Computed values

Crystal  Symmetry  Case  experimental value  Method  Result
Cs5HBr3F  Cm  -  -  PBEsol  volume 39.3 Å³ per atom
Cd3HgSb4As3P  R3m, no. 160  -  -  SOGGA  volume 23.4 Å³ per atom
Cd2HgS2Se  Imm2, no. 44  -  -  MN12-SX  calculated band gap 1.08 eV
Ba4PC  P2/m, no. 10  -  -  BEEF-vdW  calculated band gap 0.00 eV
Cu2Ga2Se3S  C2, no. 5  under an applied pressure of 1 GPa  CuGaS0.5Se1.5 (alloy, I-42d) at ambient pressure: band gap = 1.87 eV (experimental value quoted from Samanta)  HSE06  calculated smallest direct gap 1.609 eV
Ir5CuAl4  P4/mmm, no. 123  -  -  r2SCAN  phonon-limited resistivity at 300 K 6.4 μΩ cm
Cs2HfI6  Fm-3m  -  -  mTASK  calculated smallest direct gap 3.508 eV
HfTi2S6  P-31m, no. 162  (0001)-plane biaxial strain: -1.5%  -  PET-MAD-S 1.6+D3(BJ) (machine-learned potential)  volume 19.7 Å³ per atom